First-principles data

TiHf2Si2 in P4/mbm; r2SCAN meta-GGA; formation enthalpy: -0.84 eV/atom
C6H8N4 in P2_1/c; r2SCAN meta-GGA; formation enthalpy: -0.08 eV/atom
Fe3ZrGe2 in Pnma; r2SCAN meta-GGA; formation enthalpy: -0.28 eV/atom
InPb4Te5 in C2/m; r2SCAN+rVV10; formation enthalpy: -0.45 eV/atom
hexagonal PbPt; r2SCAN meta-GGA; formation enthalpy: -0.31 eV/atom [experimental value: formation enthalpy = -69.39 kJ/mol (high-temperature direct synthesis calorimetry)]
PdNb2Ta2 in Fmmm; r2SCAN meta-GGA; formation enthalpy: -0.13 eV/atom
InEuLi4 in I4/mmm; r2SCAN meta-GGA; formation enthalpy: -0.04 eV/atom
YPt2Au3 in Imm2; r2SCAN meta-GGA; formation enthalpy: -0.65 eV/atom